Calculated properties

defect chalcopyrite zinc indium telluride (geometry optimized at the r²SCAN+rVV10 level) was studied in G0W0@r2SCAN, where its theoretical E$_{gap}$ equals 1.94 eV. Experiment gives ZnIn2Te4 (I-4) a band gap of 1.4 eV (indirect, photoconductivity). wurtzite cadmium sulfide (P6$_{3}$mc) was studied in revPBE, where its polycrystalline shear modulus G equals 17.3 GPa, its E (polycrystalline average) equals 46.3 GPa, its orientation-averaged Poisson's ratio equals 0.341, its elastic constant C$_{11}$ equals 73.1 GPa, its elastic constant C$_{12}$ equals 39.7 GPa and its elastic constant C$_{13}$ equals 32.6 GPa. Experimentally, it has a shear modulus of 15 GPa (hexagonal, polycrystal, 293 K), a Young's modulus of 45 GPa, a Poisson's ratio of 0.364 (isotropic average of measured elastic constants), a C11 of 84.3 GPa (wurtzite), a C12 of 53.2 GPa (hexagonal, single crystal, constant electric field) and a C13 of 45.7 GPa (wurtzite). B$_{3}$Cd$_{4}$O$_{10}$Y (Cm) was studied in vdW-DF-cx, where its theoretical lowest direct bandgap equals 2.24 eV. Within B3LYP, bismite (bismuth oxide) is found to have a Debye temperature of 207 K. As measured, it has a Debye temperature of 316 K (α).